Computed values

With r²SCAN, we obtain for monoclinic O13 V6 (C2/m, monoclinic) a computed Eg (insulating spin channel) of 2.58 eV.
With HSE06 on a learned potential's paths, we obtain for Cu migration by the interstitial mechanism in delafossite CuGaO2 (R-3m) (charge: 1, path: the easiest) a migration energy of 0.12 eV.
With r²SCAN, we obtain for the (103) surface plane of tetragonal Ag2 Ba2 Co1 O2 Se2 (I4/mmm, tetragonal) (terminated by half a layer of OSe2 over BaAg, from the bulk band edges) an E_vac − E_CBM of 3.51 eV.
With HSE06, we obtain for a substitutional F impurity at the S site in tetragonal Cu1 Ga1 O3 S1 Sr2 (P4/nmm, tetragonal) (remark: further charges may be stable) a (+/−) defect level above the top of the valence band of 1.19 eV and a (+/−) defect level below the bottom of the conduction band of 0.87 eV.
Calculations on the (010) surface plane of monoclinic Mo3 Si4 Y2 (P2_1/c, monoclinic) (terminated by YMo over Si) with r²SCAN yield a scalar surface stress ½ Tr f (positive if tensile) of 2.0 N/m.
Calculations on a neutral Ce vacancy defect in triclinic Ce1 Hf3 O8 (P-1, triclinic) (Ce-rich conditions) with r²SCAN yield a defect formation energy of 14.52 eV.
Calculations on an excess electron self-trapped as a small polaron in tetradymite-type Sb2Te2Se with r²SCAN+rVV10 (remark: no self-trapped carrier was found) yield an EST of 0.00 eV.
Calculations on the (101) surface plane of L10 MnPd (terminated by MnPd over MnPd) with r²SCAN yield an E_surf of 1.58 J/m2.
With r²SCAN with HSE06 band edges, we obtain for a substitutional Pm impurity at the Ba site in monoclinic Ba1 O4 W1 (P2_1/c, monoclinic) (4e site (0.5, 0.56, 0.85)) (remark: further charges may be stable; 4f levels left out) a (+/0) defect level above the top of the valence band of 4.09 eV and a (+/0) defect level below the bottom of the conduction band of 1.04 eV.
With r²SCAN, we obtain for the (102) surface of Ag2GaBSe4 (I-4) (ending in 2 Se over Ag2GaBSe and, on the other side, ending in Se over Ag2GaBSe) an avg. surface energy γs of 0.33 J/m2, an energy of occupied surface states above the valence band maximum of 0.25 eV and a mean tensile surface stress τ (in-plane average) of 0.3 N/m.
Calculations on the (001) surface plane of triclinic Ca1 Ni1 O8 P2 Sr1 (P-1, triclinic) (terminated by Ni over O, from the bulk band edges) with HSE06 yield an E_vac − E_CBM of 1.80 eV.
With HSE06, we obtain for a substitutional Mg impurity at the B site adjacent to a substitutional Mg impurity at the B site in h-BN (P6_3/mmc, hexagonal) (remark: the host may rearrange around Mg_B–Mg_B(+1); Mg_B–Mg_B can rearrange into a lower defect) a M_tot (q = +1) of 1 μB.
With DD-RSH-CAM, we obtain for Tm on Pb's site in PbIBr (Pnma) (remark: 4f levels left out) a (+/−) defect level above the top of the valence band of 3.11 eV and a (+/−) defect level below the bottom of the conduction band of 0.52 eV.
Calculations on the (001) surface plane of tetragonal Fe1 Sc2 (I4/mmm, tetragonal) (terminated by Sc over Fe) with r²SCAN yield an outward shift δz of outer Sc atoms with respect to mid-slab of 0.02 Å.
With r²SCAN+rVV10, we obtain for tetragonal As3 In4 Se1 (I-42m, tetragonal) a volume per atom of 29.5 Å3/atom.
With r²SCAN with HSE06 band edges, we obtain for a Ti vacancy defect in brookite (TiO2) an unpaired electron number in the q = +4 state of 2, an unpaired electron number in the q = +3 state of 1, an unpaired electron number in the q = +1 state of 1, an unpaired electron number in the q = -1 state of 1, an unpaired electron number in the q = -2 state of 0.00 and an unpaired electron number in the q = -4 state of 0.00.
With r²SCAN with HSE06 band edges, we obtain for a substitutional Mg impurity at the Sm site in rhombohedral O2 Rb1 Sm1 (R-3m, rhombohedral) (remark: further charges may be stable; 4f levels left out) a (0/−) defect level above the top of the valence band of 1.27 eV and a (0/−) defect level below the bottom of the conduction band of 3.66 eV.
Calculations on the (001) surface of NpSi (Cmcm) (ending in Si over 2 Np) with r²SCAN yield a vacuum work function of 4.03 eV.
Calculations on the (20-1) surface plane of monoclinic Ge1 Sc2 Te4 (C2/m, monoclinic) (terminated by Te over Sc) with r²SCAN+rVV10 yield an outward shift δz of outer Te atoms with respect to mid-slab of 0.13 Å.
With HSE06, we obtain for the (210) surface plane of B1 SrSe (terminated by SrSe over SrSe, from the bulk band edges) an E_vac − E_CBM of 2.03 eV. As measured, SrSe (Fm-3m) has an electron affinity of 1.77 eV (temperature dependence of conductivity and thermionic emission).
Calculations on the As self-interstitial in orthorhombic As2 O6 S1 (P2_12_12, orthorhombic) with r²SCAN+rVV10 with HSE06 band edges (remark: further charges may be stable) yield an E_ZPL (electron capture, initial charge +1) of 2.97 eV, a Franck–Condon relaxation energy on electron trapping by the +1 charge state of 1.95 eV, an average phonon energy ⟨ħω⟩ for electron trapping at a defect of charge +1 of 35 meV, a lower bound on the HR factor for electron capture at charge +1 of 55.4, a classical ΔEb for nonradiative electron capture at charge +1 of 0.13 eV and a PL band maximum ħω_max for radiative capture of a CBM electron in charge state +1 of 1.02 eV.
Calculations on the (010) surface plane of orthorhombic Cd2 O3 Zn1 (Imm2, orthorhombic) (terminated by Cd over O, from the bulk band edges) with HSE06 yield an ionisation energy of 6.40 eV.
Calculations on a substitutional Tm impurity at the Ba site in rhombohedral Al3 As5 Ba3 (R-3c, rhombohedral) (Wyckoff 6a (0, 0, 0.25), at the chemical potential limit that most favors the defect) with r²SCAN+rVV10 with HSE06 band edges yield a formation energy (charge +1, Fermi level at VBM) of 0.37 eV and a formation energy (charge 0, Fermi level at VBM) of 2.07 eV.
With HSE06, we obtain for the (001) surface plane of monoclinic Ca1 O3 Se1 (P2_1/c, monoclinic) (terminated by O over Ca, from the bulk band edges) an ionisation energy of 6.59 eV.